DFT results

## Tl4CdHgTe4 in P2/m
DFT-PBEsol results
calculated band-gap energy: 0.00 eV

## LiTaSe3 in R3c
hybrid DFT (HSE06) results
wavenumber of the lowest-lying optical phonon at the Brillouin zone centre (negative if imaginary): 57.71 cm-1

## Al2TiO5 in Pnnm, +2% biaxial strain in the (010) plane
hybrid DFT (HSE06) results
calculated band-gap energy: 5.58 eV

## MnCo3 in P-6m2, on the lattice of WCo3
DFT (r2SCAN) results
DOS near E_F (about ±0.2 eV): 0.927 states/eV per atom
average Fermi velocity: 2.695 10⁵ m/s
spin polarization P close to the Fermi level: -68.39 %
largest local magnetic moment (spin contribution): 3.664 μ_B
orbital magnetic moment of the most magnetic element: 0.004 μ_B
experiment: unstrained Co0.75Mn0.25 (alloy, Fm-3m): ordered moment = 0.6 μB (for Co, average moment)

## Rb2LiRhF6 in Fm-3m
PET-MAD-S 1.6 (machine-learned potential) results
mean atomic volume: 13.9 Å^3/atom

## PbBiPO6 in P312, on the lattice of BaBiPO6
SevenNet-0 (machine-learned potential) results
Hill-averaged shear modulus G_H: 25.61 GPa
Young's modulus E in the Hill approximation: 68.31 GPa
elastic stiffness c11: 152.7 GPa
elastic stiffness c12: 90.34 GPa
elastic stiffness c13: 25.58 GPa
elastic stiffness c33: 85.08 GPa

## ZrTiPd2Cu2Al2 in P-4m2, uniaxially strained by +1.5% along [001]
DFT (r2SCAN) results
mean atomic volume: 15.1 Å^3/atom

## Cs2CeI6 in P-3m1
SG4 results
θ_D from elastic constants: 75.80 K

## BaPbTiNbO6 in I4/mmm, under 4.5 GPa pressure
hybrid DFT (HSE06) results
DOS near E_F (about ±0.4 eV): 0.179 states/eV per atom

## C4H6As10 in P21/c
DFT (r2SCAN) results
remark: doubtful: it includes the strain energy of another functional's geometry
formation energy per atom: 0.47 eV/atom

## InSe in I4/mmm, -0.5% (001) biaxial strain
DFT (r2SCAN) results
DOS near E_F (about ±0.2 eV): 0.070 states/eV per atom
strain energy E_s: 0.533 meV per atom
mean biaxial stress (tension positive): -0.586 GPa

## Hf3TiSe7Te in P3m1
TM results
remark: doubtful: it includes the strain energy of another functional's geometry
formation energy per atom: -1.28 eV/atom